HSE06 run on Sn4SSe3 (Cm) (remark: doubtful: the step to a band edge, which was taken from another method's bands, may not hold here) finished: calculated bandgap energy = 0.00 eV; vs experiment: Sn4SSe3 (alloy, Pnma): band gap 0.99 eV (77 K)
PBEsol run on GeC (P6₃mc, hexagonal), on the lattice of SiC finished: calculated bandgap energy = 2.18 eV
PBEsol run on CrNb2CN2 (Imm2) finished: calculated bandgap energy = 0.00 eV
PBEsol run on CdZn5O6 (Cm) finished: calculated bandgap energy = 0.38 eV
mBJ run on Ag₆AsPS₆ (R3, rhombohedral), +2.4% uniaxial strain along [0001] finished: calculated bandgap energy = 1.76 eV
r2SCAN run on Na6AsPO8 (P23), at 2.5 GPa finished: calculated bandgap energy = 4.34 eV
LDA run on Mg₂SnSiN₄ (I-4, tetragonal), +1.5% biaxial strain in the (100) plane finished: calculated bandgap energy = 2.24 eV
HSE06@PBE run on WO3 (Cmcm) finished: calculated bandgap energy = 3.14 eV; vs experiment: WO3 (phase not stated): band gap 2.8 eV (indirect, approximate)